Computed values

* rhombohedral As4Ga4SZn (space group #160): r2SCAN E_f -0.5 eV/atom
* tetragonal In4MgPd2 (space group #123): r2SCAN bulk modulus K 83 GPa
* triclinic Li2Mn3O28P9 (space group #2): r2SCAN, with a whole hole X-ray absorption cross section at the first maximum of the phosphorus K edge in the full-core-hole approximation 0.631 Mb, position of the first P K-edge XANES peak (full core hole) 2152.1 eV, P K-edge energy at the first inflection point (full core hole) 2151.4 eV, energy of the strongest P K-edge peak (full core hole) 2152.1 eV
* tetragonal AlF4K (space group #127): r2SCAN+rVV10 net magnetic moment μ 0.0 μB/atom
* orthorhombic CdP2: HSE06 HSE06 lattice thermal conductivity in the a direction at 300 K from the phonon BTE 9.75 W/m-K, HSE06-BTE κl ∥ b at 300 K 9.69 W/m-K, κL,c (300 K, BTE, HSE06) 11.13 W/m-K, phonon mean free path at 50% cumulative lattice thermal conductivity at 300 K (BTE, HSE06) 350.3 nm, mean phonon thermal conductivity κph at 300 K for isotopically pure material (Boltzmann transport, HSE06) 10.40 W/m-K, relative contribution of four-phonon processes to the scattering of heat-carrying modes at 300 K, from the Boltzmann transport equation with HSE06 7.8 % [experiment: CdP2 (P43212): thermal conductivity = 15 W/(m K) (single crystal, 300 K)]
* tetragonal Al4Ca2Ge2Ni (space group #139): r2SCAN E_f -0.6 eV/atom
* tetragonal As4Cd2SiSn (space group #82): r2SCAN atomic volume 26 Å^3/atom
* rhombohedral Ca2STe (space group #160): a fit to the RPA's screening (on r2SCAN's bands) inverse screening radius 1.12 Å⁻¹
* Ti8C2N3 (space group C2/m), element: Ti: r2SCAN, harmonic single-axis r.m.s. atomic displacement √⟨u²⟩ of Ti at T = 298 K (r2SCAN meta-GGA) 0.057 Å
* cubic AsK3Se3 (space group #198), (100) surface: r2SCAN+rVV10 ionization potential (IP) 4.2 eV
* monoclinic Cu2S3Si: r2SCANh, of the electrons alone, at long wavelengths linear birefringence 0.049, refractive index (RI) 2.639
* rhombohedral BiSn2Te (space group #166): r2SCAN+rVV10 E_f -0.1 eV/atom
* Ca3Al2O6 (space group I4/mmm): Boltzmann equation in r2SCAN proportion of κL due to wave-like phonon tunnelling at 300 K (Boltzmann equation, r2SCAN) 11.05 %, lattice thermal conductivity anisotropy κ_max/κ_min at 300 K (r2SCAN) 1.8, lowest directional κL at 300 K (r2SCAN) 4.67 W/m-K, mean relative phonon linewidth at 300 K (r2SCAN) 2.7 %, average κL at 300 K (BTE, r2SCAN) 7.18 W/m-K
* β-BiFeO3 (space group Pnma): HSE06 calculated lowest direct bandgap 3.00 eV
* monoclinic La6N5 (space group #12): r2SCAN maximum local magnetic moment 0.03 μB, Js 0.06 T, unsigned degree of spin polarisation at EF 2 %
* Sc2MnH6 (space group Fm-3m), (331) surface: r2SCAN work function Φ 2.7 eV
* hexagonal BaLiP (space group #194): PBEsol, with the gap widened to HSE06's electronic dielectric constant with a scissor shift to the HSE06 band gap 7.4, static permittivity εs (HSE06-corrected band gap) 32.6
* Zn2HfO4 (space group P4122): r2SCAN0 net magnetic moment μ 0.0 μB/atom
* In2SnTe (space group I-42d): r2SCAN mh* along the heaviest direction 0.48 m_e, separation ΔE between the top valence band and the next lower band at the hole band edge 0.03 eV, minimum energy spacing between the highest and second-highest valence bands near the band edge 0.00 eV, abs(Ev↑ − Ev↓) 0.00 eV, highest conduction- or valence-band effective mass m* in any direction 0.481 m_e
* orthorhombic AlSnV4 (space group #65): LDA E_f -0.2 eV/atom
* monoclinic Au6Cu5In (space group #10): Meep, on r2SCAN wire-grid polarization extinction ratio (PER) at 193 nm 16.4 dB, transmittance of the wire-grid polarizer at 193 nm 26 %
* K2MnCr2Se6 (space group C2/m): HSE06 calculated band gap 0.5 eV
* Sn2SeBr2 (space group R-3m), start: r²SCAN: G₀W₀@r2SCAN lowest direct QP gap from one-shot GW starting from r2SCAN 1.52 eV, direct QP gap minus fundamental QP gap (G_0W_0 from r2SCAN) 0.00 eV
* rhombohedral Rh2S3Sn3 (space group #148): HSE06 calculated lowest direct bandgap 1.08 eV